Computed values

formula, space group, case, theory, result, expt.
Cs₂TiF₄Cl₂(010) slab, C2/m, 3.4 Å thick, HISS+SOC, calculated smallest direct gap 5.636 eV, -
ordered Mg₀.₅Cd₀.₅O, Pmmn, -, HISS, calculated smallest direct gap 4.217 eV, -
β-AgAlO₂(100) slab, -, 10.7 Å thick, HISS+SOC, calculated smallest direct gap 3.156 eV, -
Cd₂SnGeP₄(100) slab, I-4, 5.8 Å thick, r²SCAN, calculated smallest direct gap 1.260 eV, -
In₅GaP₆, C2, -, HSE06, calculated smallest direct gap 1.517 eV, -
Ba₂AuSb, -, "film with its surfaces parallel to the (110) planes, with a thickness of about 12 Å, orientation given in the ordered crystal's own axes", PBEsol+D3, calculated smallest direct gap 0.618 eV, -
BeTl2SiTe4, -, "(100) film, about 8 Å thick (on the ordered crystal's own axes)", HSE06, calculated smallest direct gap 1.173 eV, -
Ag₂Se(010) slab, Pnma, 4.8 Å thick, HISS+SOC, calculated smallest direct gap 3.262 eV, bulk Ag2Se (P212121): band gap 0.2 eV (polycrystal)
GaAlBi2, R3m, "(11-20) surface, 4.5 Å film", HSE06, calculated smallest direct gap 1.703 eV, -
ordered Si₁.₅Ge₀.₅C(100) slab, Pmn2₁, 6.2 Å thick, r²SCAN, calculated smallest direct gap 0.625 eV, -
CuPdBiSe₃, P2₁2₁2₁, -, r²SCAN+D3(BJ)-ATM, calculated smallest direct gap 0.548 eV, -
MgBeSe₂, Cm, -, HISS, calculated smallest direct gap 4.320 eV; hole mass (harmonic mean over directions) 0.492 m_e, -
ordered K₁.₅Na₁.₅Bi(11-20) slab, P3m1, 14.1 Å thick, HSE06, calculated smallest direct gap 0.370 eV, -
K₂PtAs₂, Cmcm, -, HISS, calculated smallest direct gap 1.345 eV, -
SrTcO3, C2/m, "(100) surface, 6.1 Å film", HSE06, calculated smallest direct gap 1.899 eV, -
YBiV₂O₈, I-4m2, -, HSE12+SOC, calculated smallest direct gap 4.522 eV, "Bi0.5Y0.5VO4 (alloy, I41/amd): band gap 2.7 eV (diffuse reflectance onset)"
Ba2SrSeO6, Fm-3m, -, PBEsol, calculated smallest direct gap 2.741 eV, -
Sc2Ga3AlN6, C2/m, "(100) surface, 4.5 Å film", HSE06, calculated smallest direct gap 0.960 eV, -
Cu2SiSe3, Cc, "(010) surface, 11.6 Å film", HSE06, calculated smallest direct gap 1.623 eV, -
ordered Mg₀.₂Cd₀.₈Se, Cm, -, HSE12s, calculated smallest direct gap 1.923 eV; hole mass (harmonic mean over directions) 0.335 m_e, -
K₂Pd₃Te₄(001) slab, Fmmm, 13.5 Å thick, r²SCAN, calculated smallest direct gap 0.740 eV, -
PH₄Br, P4/nmm, "freestanding sheet, 2-layer-thick film", HISS, calculated smallest direct gap 5.125 eV, -
Cs₂KIrH₆(110) slab, Fm-3m, 9.3 Å thick, HSE06, calculated smallest direct gap 2.737 eV, -
GaSeF, Pnnm, "freestanding sheet, 2-layer-thick film", GW (G0W0 from r²SCAN), calculated smallest direct gap 5.100 eV, -